Computed values

HSE06@PBE run on AgLiTa2O6 in R3, constrained to the NaLiTa2O6 lattice finished: calculated minimum direct band gap = 4.289 eV
DFT-HSE06 run on InAlSb2 in P-4m2, -2.25% biaxial strain in the (001) plane finished: calculated minimum direct band gap = 1.449 eV
HSE06@PBE run on KAlHf2S5O in Amm2, on the lattice of RbAlHf2S5O finished: calculated minimum direct band gap = 2.334 eV
DFT-PBEsol run on SnGe2O6 in C2, ε_biax = +2% in the (010) plane finished: calculated minimum direct band gap = 2.655 eV
DFT-HSE06 run on Sb2Te3 in C2/m finished: calculated minimum direct band gap = 0.549 eV
DFT (LDA) run on Mg3S2Se in P-3m1, +2% biaxial strain in the (11-20) plane finished: calculated minimum direct band gap = 2.519 eV
GW (G0W0@PBE) run on ScInGa2O6 in P3m1, at 4 GPa finished: calculated minimum direct band gap = 3.559 eV
DFT-PBE run on InGaAl2O6 in R3, (0001) plane strained biaxially by +2%, remaining dimensions unchanged finished: calculated minimum direct band gap = 2.722 eV
GW (G0W0@PBE) run on 4H-SiC, uniaxial [0001] strain of +3%, laterally clamped finished: calculated minimum direct band gap = 4.141 eV [measured: unstrained SiC (cubic, F-43m): smallest direct gap = 6.0 eV (300 K)]
HSE06@PBE run on LaAgW2O8 in C2/m finished: calculated minimum direct band gap = 4.860 eV
PBE0 run on YLuCl6 in C2, -1% [100] uniaxial strain finished: calculated minimum direct band gap = 6.874 eV
DFT-PBE run on LaYAl2O6 in P4/mmm finished: calculated minimum direct band gap = 3.559 eV
SCAN run on Hf2ZrS2Se4 in Cm finished: calculated minimum direct band gap = 1.060 eV
PBE0 run on spinel Y2CdS4 in Fd-3m finished: calculated minimum direct band gap = 2.844 eV
DFT-PBE run on SiO2 in P6322, +2.4% biaxial strain in the (10-10) plane finished: calculated minimum direct band gap = 5.333 eV [measured: unstrained SiO2 (P42/mnm): optical gap = 8.75 eV (single crystal, 290 K, optical absorption threshold)]
HSE06@PBE run on CdSnO3 in Cm, ε_biax = -1% in the (100) plane finished: calculated minimum direct band gap = 1.905 eV [measured: unstrained CdSnO3 (Pnma): band gap = 3.0 eV (powder)]
DFT-PBEsol run on HgS2 in Pa-3 finished: calculated minimum direct band gap = 0.467 eV
DFT (LDA) run on LaYO3 in P-3m1, under +1.12% shear between [11-20] and [1-100] finished: calculated minimum direct band gap = 3.732 eV
DFT-r2SCAN run on KLiTa2O6 in C2, ε_biax = -1% in the (010) plane finished: calculated minimum direct band gap = 4.860 eV
DFT-HSE06 run on KLaTiO4 in P4/nmm finished: calculated minimum direct band gap = 4.222 eV [measured: band gap = 4.09 eV (powder)]
DFT-PBEsol run on SnPtTe4, free-standing 2D crystal, ε_biax = +1.2% in plane (remark: doubtful: the gap is so narrow that the bands may be crossed or inverted) finished: calculated minimum direct band gap = 0.456 eV
WC run on w-BN in P6_3mc, ε_biax = +1.5% in the (10-10) plane finished: calculated minimum direct band gap = 8.030 eV [measured: BN (hexagonal (layered), P63/mmc): smallest direct gap = 6.42 eV (film, 300 K, photocurrent excitation spectroscopy)]
DFT-HSE06 run on LiNbO3-type MgTiO3 in R3c finished: calculated minimum direct band gap = 5.348 eV [measured: MgTiO3 (R-3): band gap = 3.7 eV (298 K)]
B3LYP run on Au5HCl4 in I4/mmm, at 4.5 GPa finished: calculated minimum direct band gap = 1.407 eV
DFT-PBEsol run on GaBO3 in R-3c, constrained to the AlBO3 lattice finished: calculated minimum direct band gap = 5.211 eV
HSE06@PBE run on Sr2HfSnO6 in P4/mmm, P4/mmm before relaxation finished: calculated minimum direct band gap = 4.829 eV
PBEsol+U run on tetragonal PbTiO3 in P4mm, +1.6% biaxial strain in the (001) plane finished: calculated minimum direct band gap = 2.221 eV
DFT-PBE run on Pb4Nb2O9 in P-3m1 finished: calculated minimum direct band gap = 2.615 eV
DFT (LDA) run on β-Si3N4 in P63/m, started as P63/m finished: calculated minimum direct band gap = 4.396 eV [measured: Si3N4 (c (cubic), Fd-3m): band gap = 4.8 eV]
HSE06@PBE run on SrPbHf2O6 in Amm2, -0.8% [010] uniaxial strain finished: calculated minimum direct band gap = 4.685 eV
DFT-PBEsol run on ordered Si0.5Sn0.5 in R3m finished: calculated minimum direct band gap = 0.360 eV
TASK run on Mo2SSe2Te in P3m1, -1.5% [0001] uniaxial strain finished: calculated minimum direct band gap = 0.805 eV